CoNiSi4 in Pmmn, -1.5% (100) biaxial strain by GFN1-xTB (tight binding) (remark: doubtful: it relaxed to a cell whose proportions differ from the given one's by over 8%) => elastic strain energy 2.939 meV atom⁻¹, average in-plane stress (tensile positive) -2.608 GPa
gray tin (Sn), applied [001]–[110] shear of +3% by SCAN => DOS near E_F (about ±0.2 eV) 0.079 states/eV per atom, elastic strain energy 2.185 meV atom⁻¹, stress in shear 0.740 GPa
LaCu3Al2 in P6/mmm by DFT (PBEsol) (remark: without LO-TO splitting) => highest-frequency Γ mode without LO–TO splitting 319 cm⁻¹
K2CAs2 in C2/m by LAK => theoretical minimum direct energy gap 1.725 eV
Nb2Mo5 in C2/m by r2SCAN meta-GGA => average volume per atom 16.2 Å3/atom
ordered Cd0.25Zn0.5Hg0.25Se0.75Te0.25 in Cm, Cm ordering, 50% unlike pairs by SCAN0 (remark: doubtful: it includes the strain energy of another functional's geometry) => energy relative to the Cm ordering with 67% unlike pairs 6.725 meV atom⁻¹
H8NC3Cl in P21/c, ε_[010] = +1.2%, uniaxial by r²SCAN+D3(BJ)-ATM => orientationally averaged effective hole mass (harmonic average) 2.956 m_0, elastic strain energy 0.061 meV atom⁻¹, axial stress under uniaxial loading (tensile positive) 0.195 GPa
Mn7CuO8 in P4/mmm by DFT (PBEsol) (remark: not the ground state; without LO-TO splitting) => highest-frequency Γ mode without LO–TO splitting 443 cm⁻¹
SrLi6Zn4 in P-6m2 by HISS => DOS near E_F (about ±0.4 eV) 0.400 states/eV per atom
TiWPt2Al4 in Pmm2 by r2SCAN meta-GGA => longest center-to-vertex distance in the Pt coordination polyhedron 2.857 Å
Pd9NiIn2 in P4/mmm by PET-OMat-S (machine-learned potential) => Voigt–Reuss–Hill shear modulus 39.16 GPa, Hill-averaged Young's modulus 107.9 GPa, second-order elastic constant C11 172.8 GPa, second-order elastic constant C12 131.7 GPa, second-order elastic constant C13 137.1 GPa, second-order elastic constant C33 171.5 GPa
TiSn2S3Se3 in R3 by B1WC => theoretical E_g 0.86 eV
UPO in P4/nmm by PBEsol+U => average volume per atom 15.1 Å3/atom
Cu2CdSiSe2Te2 in C2, in the Cu2CdSiS2Te2 lattice by LAK => theoretical minimum direct energy gap 1.296 eV
AlBN2 in P-4m2, -1.5% biaxial strain in the (110) plane by PET-OMat-S (machine-learned potential) => average volume per atom 8.0 Å3/atom
Fe2CoB2 in P4/mbm by HSE06 hybrid DFT => net magnetic moment μ 1.33 μB/atom
C4H8N2O2Se in P-1, +0.5% (010) biaxial strain by HSE06+D3 => unit cell dimension a 5.926 Å, unit-cell parameter b 7.113 Å, c lattice constant 8.706 Å, calculated density 1.916 g/cm³, mean NN distance 1.168 Å, minimum distance from Se to its nearest neighbors 1.890 Å
UCu2P2 in P-3m1 by DFT (PBEsol) (remark: doubtful) => net magnetic moment μ 0.40 μB/atom
SiO2 in Ia-3d, +0.75% (111) biaxial strain by BKS (force field) => average volume per atom 17.8 Å3/atom; vs experiment: unstrained SiO2 (P3221): volume = 12.54 Å³/atom (diffraction)
cubic perovskite BaTiO3, P = 16 GPa by r2SCAN meta-GGA (remark: doubtful) => orientationally averaged effective hole mass (harmonic average) 1.131 m_0
2H-ZnS, +3% (11-20) biaxial strain by CHGNet 0.3.0 (machine-learned potential) => wavenumber of the lowest-lying optical phonon at the Brillouin zone centre (negative if imaginary) 74.14 cm⁻¹
AsOF in Cc by HSE06+D3 => minimum distance from F to its nearest neighbors 1.779 Å, longest center-to-vertex distance in the F coordination polyhedron 1.779 Å
TeAsI in C2/m by vdW-DF3-opt1 => average volume per atom 31.2 Å3/atom
ordered SnS1.5Se0.25Te0.25 in R3m by r2SCAN meta-GGA => E_f -0.42 eV/atom